crystal & symmetry & case & theory & remark & average volume per atom [Å^3/atom] & measured \\
\hline
Mn3Co & Pm-3m & - & mBEEF & doubtful & 10.0 & - \\
GaLiSeS & I2$_{1}$2$_{1}$2$_{1}$, #24 & (001) plane strained biaxially by -0.75% & HSE & - & 21.5 & - \\
In$_{2}$ZnSe$_{4}$ & P-42m, #111 & (001) plane strained biaxially by -2% & PET-OMat-S (machine-learned potential) & - & 27.9 & unstrained In2ZnSe4 (I-4): volume 26.60 Å³/atom (diffraction) \\
PbCs$_{2}$Cl$_{2}$At$_{2}$ & I4/mmm, #139 & under an applied pressure of 1.5 GPa & GGA-PBEsol & - & 40.2 & - \\
Cu$_{3}$K$_{3}$P$_{2}$ & R-3m, #166 & - & DFT-LDA & - & 21.2 & volume 23.53 Å³/atom (diffraction) \\
Ge$_{3}$Sc$_{2}$SeTe$_{5}$ & R3m, #160 & - & rVV10 & - & 29.0 & - \\
ordered In$_{0.2}$Al$_{0.8}$P$_{0.2}$Sb$_{0.8}$ & R3m, #160 & - & r²SCAN & - & 28.6 & - \\
NaIn2GaBr4 & P2/m & - & r²SCAN & - & 32.4 & - \\
Zn$_{5}$BeS$_{4}$Se$_{2}$ & P3m1, #156 & - & r²SCAN & - & 19.7 & - \\
ordered Cd$_{0.5}$Zn$_{0.5}$S$_{0.25}$Se$_{0.75}$ & P3m1, #156 & - & Stillinger-Weber (force field) & - & 24.5 & - \\
MgZrCo & Cmcm & at 3 GPa & GGA-PBEsol & - & 17.4 & - \\
ordered Sn$_{0.5}$Si$_{0.5}$O$_{2}$ & I-4, #82 & (001) plane strained biaxially by +4.5% & GAM & - & 19.2 & - \\
Al$_{3}$NiRu$_{2}$ & P4/mmm, #123 & - & HSE & - & 12.8 & - \\
Ag$_{2}$Ca & Imma, #74 & (010) plane strained biaxially by +3% & BEEF-vdW & - & 25.6 & unstrained Ag2Ca (Imma): volume 23.05 Å³/atom (diffraction) \\
Pt$_{3}$STe$_{3}$Se$_{2}$ & R3, #146 & - & rVV10 & - & 23.4 & - \\
GaHf$_{2}$Sb$_{3}$ & P-4m2, #115 & - & r2SCAN+SOC & - & 22.1 & - \\
Zr$_{2}$Se & P6$_{3}$/mmc, #194 & - & MS-PBEl & - & 21.9 & Zr2Se (Pnnm): volume 19.91 Å³/atom (diffraction) \\
Ni$_{2}$Si & Fm-3m, #225 & - & r²SCAN & - & 12.1 & Ni2Si (P63/mmc): volume 10.51 Å³/atom (diffraction) \\
Cu3PS4 & I-42m & - & GGA-PBEsol & - & 16.8 & Cu3PS4 (Pmn21): volume 17.52 Å³/atom (diffraction) \\
zircon-type VLuO$_{4}$ & - & (001) plane strained biaxially by +2.4% & r2SCAN+rVV10 & - & 13.1 & unstrained VLuO4 (I41/amd): volume 12.80 Å³/atom (298 K, diffraction) \\
Ga$_{2}$In$_{2}$Ba & I4/mmm, #139 & (110) plane strained biaxially by +1.2% & r²SCAN & - & 26.3 & - \\
AlZrB$_{4}$ & Pmma, #51 & 2/2 superlattice & GGA-PBEsol & - & 9.3 & - \\
Rb$_{3}$As & Fm-3m, #225 & - & MS0 & - & 38.7 & - \\
Sc$_{2}$Ca$_{3}$O$_{6}$ & I4/mmm, #139 & under an applied pressure of 6 GPa & DFT-LDA & - & 12.6 & - \\